Simulation summary

According to r²SCAN, the (110) surface of Ti2ZnSn [Pmmm] (9.5 Å film) has a surface energy per unit area of 1.3 J m⁻².

At the PBEsol level, the tetratantalum hafnium pentacarbide (100) surface [No. 12] (d_slab = 18.2 Å) shows a calculated bandgap energy of 0.0 eV.

At the PET-OMat-S (machine-learned potential) level, a neutral S vacancy in Ga2S2Te [No. 109] (30-atom cell, chemical potentials of the pure elements) shows an E_form of 2.1 eV.

According to r²SCAN, substitutional P on the O site (next to 1 Al, 1 Cd and 2 In) in CdInAlO4 [No. 74] (1 of 16 replaced) has an a-axis lattice constant of 6.011 angstrom, a b lattice parameter of 6.424 angstrom, a cell length c of 9.164 angstrom, a mean dopant-site bond length (CN = 4) of 2.413 angstrom and a relative change in volume per atom of 3.995 %.

At the r2SCAN+rVV10 level, the ScCd3 (0001) surface [No. 194] (d_slab = 9.6 Å) (remark: doubtful) shows a density of states N(E) averaged over approximately EF ± 0.2 eV of 0.603 states/eV per atom.

At the r²SCAN level, a (001) slab of manganese monoboride (≈8 Å thick, Mn → Fe substitution at the outermost Mn sites) (remark: doubtful) shows a workfunction of 4.7 eV.

According to PET-OMat-S (machine-learned potential), the (010) surface of Sc3InAlN5 [Imm2] (4.5 Å film) has a surface energy per unit area of 0.9 J m⁻².

At the PBEsol level, the chalcopyrite magnesium silicon nitride (110) surface [No. 122] (d_slab = 6.5 Å) shows a surface energy per unit area of 2.2 J m⁻².

At the PET-MAD-S 1.6 (machine-learned potential) level, BaHfZn2 [No. 123] shows an enthalpy of formation of -0.1 eV per atom.

According to PBE, the thallium (111) surface [No. 229] (d_slab = 9.2 Å) has an average nearest-neighbour interatomic distance of 3.309 angstrom, a film thickness measured between the outermost atomic centers of 6.610 angstrom and a shortest nearest-neighbor distance of 3.245 angstrom.

At the PBE level, the (001) surface of LaB12 [Fm-3m] (11.4 Å film) shows an average nearest-neighbour interatomic distance of 1.791 angstrom, a film thickness measured between the outermost atomic centers of 9.711 angstrom and a shortest nearest-neighbor distance of 1.640 angstrom.

At the PET-OMat-S (machine-learned potential) level, substitutional Si on the Ge site (site 2 of 2) in α-germanium nitride (1 of 12 replaced) shows a ΔE_sub of -2.3 eV.

According to PBEsol, the Co3Pd (100) surface [No. 44] (d_slab = 3.9 Å) has a density of states N(E) averaged over approximately EF ± 0.2 eV of 1.181 states/eV per atom, a spin polarization P close to the Fermi level of -69.30 % and a largest single-site spin moment (m_max) of 1.941 μ_B.

At the LDA level, a neutral H interstitial in Rb2PbCl6 [Fm-3m] (36-atom cell, from the pure elements) (remark: doubtful: it includes the strain energy of another functional's geometry) shows an E_form of 1.7 eV.

According to PBE, Ga4PN3 [P-43m] (remark: doubtful: it includes the strain energy of another functional's geometry) has an enthalpy of mixing ΔH_mix from the F-43m end members GaP and GaN of 187.4 meV/atom.

According to HSE06, a neutral C interstitial in 4H-SiC [P63mc] (32-atom cell) has a calculated ε(lowest unoccupied) − ε(highest occupied) of 1.168 eV.

According to LDA, substitutional Pt on the Co site in fluorite-type cobalt disilicide [No. 225] (1 of 8 replaced) has a density of states N(E) averaged over approximately EF ± 0.4 eV of 0.308 states/eV per atom.

At the PBEsol level, trigonal dititanium carbide [No. 166] shows an average volume per atom of 13 Å^3/atom.

At the CHGNet 0.3.0 (machine-learned potential) level, the NbW2Mo (010) surface [No. 35] (d_slab = 9.0 Å) shows a surface energy per unit area of 2.1 J m⁻².

According to r²SCAN, a sheet of Ta2PdS6 [C2/m] (2 layers) has a calculated bandgap energy of 0.0 eV. Measurements on Ta2PdS6 (C2/m) find a band gap of 0.82 eV (nanostructure, 3 layers).

At the r2SCAN+D3(BJ) level, Zr2Sn3Se10 [No. 12] shows an enthalpy of formation of -0.8 eV per atom.

According to PET-MAD-S 1.6 (machine-learned potential), germanium diselenide [No. 122] has an average volume per atom of 28 Å^3/atom.

At the r²SCAN level, GeSi2N4 [No. 141] shows a calculated largest energy gap near the Fermi level of 3.740 eV and a calculated ε(lowest unoccupied) − ε(highest occupied) of 3.740 eV.

At the RPBE level, a (110) slab of HfNiSi (roughly 10 angstroms thick, using the ordered phase's crystallographic axes, outermost hafnium atoms replaced by vanadium) shows a largest single-site spin moment (m_max) of 1.154 μ_B.